At the DFT-r2SCAN level, VIrGe [P-42m] (on the lattice of TaIrGe) shows a shear modulus (Hill average) of 61.17 GPa, a Young's modulus (Hill average) of 156.2 GPa, an elastic constant C11 of 191.8 GPa, an elastic constant C12 of 84.25 GPa, an elastic constant C13 of 80.39 GPa and an elastic constant C33 of 177.0 GPa.

At the GAM level, 1T-Se2Ti [P-3m1, No. 164] (at 4 GPa, started as octahedral (1T)) (remark: doubtful: it includes the strain energy of another functional's geometry) shows an enthalpy relative to the R-3m structure of -24.36 meV/atom.

According to DFT-PBEsol, orthorhombic IrMnZr [Imma, No. 74] (+0.75% biaxial strain in the (001) plane) has a lattice constant a of 4.900 Å, a lattice constant b of 5.345 Å, a lattice constant c of 7.137 Å, a density of 12.02 g/cm³, a mean distance to the nearest neighbour of 2.639 Å and a shortest distance from Ir to its first shell of neighbours of 2.544 Å.

At the PBEsol+D3(BJ) level, cubic Ag2AlBr6Na [Fm-3m, No. 225] (remark: doubtful: it includes the strain energy of another functional's geometry) shows a formation energy of -0.76 eV/atom.

At the mBJ level, orthorhombic Cd3Mg2S3Se2 [Imm2, No. 44] shows an electron effective mass of 0.26 m_e.

According to MACE-MPA-0 (machine-learned potential), hexagonal CePt2Zn3 [P6/mmm, No. 191] (remark: without LO-TO splitting) has a highest zone-center phonon of 217 cm-1.

According to rev-vdW-DF2, orthorhombic CdMgO4Pb2 [Pmm2, No. 25] has a formation energy of -1.41 eV/atom.

According to DFT-HSE06, MoB [I41/amd] (+1% uniaxial strain along [001]) has a density of states within about 0.2 eV of the Fermi level of 0.268 states/eV per atom, an energy relative to the unstrained cell of 1.569 meV/atom and a uniaxial stress, positive in tension of 5.034 GPa.

According to DFT-r2SCAN, rhombohedral AgCl3K [R-3c, No. 167] (+1.6% biaxial strain in the (0001) plane) has a strain normal to the (0001) plane of -1.942 %.

At the PET-OMat-S+D3(BJ) (machine-learned potential) level, cubic NaNbO3 shows a volume of 12.7 Å³/atom. Experimentally, it has a volume of 12.24 Å³/atom (diffraction).

According to DFT-r2SCAN, orthorhombic AuCo4Cu5Hf6 [Amm2, No. 38] has a density of states within about 0.4 eV of the Fermi level of 0.677 states/eV per atom.

According to PET-OMat-S (machine-learned potential), Cu7Cd [Fm-3m] (-0.75% uniaxial strain along [001]) has a volume of 12.9 Å³/atom.